How well do first-principles methods describe CePd5Al2 (I4/mmm)?

Net moment: calculated: DFT (r2SCAN) 0.104 μB/atom | expt.: 0.25 μB (saturation moment per atom, tetragonal ZrNi2Al5-type, single crystal, in a saturating field, 0.3 K, capacitive Faraday magnetometry)
Band gap: calculated: DFT (r2SCAN) 0.00 eV; r²SCAN+rVV10 0.00 eV | expt.: 0 eV (ZrNi2Al5 type, a metal, no gap)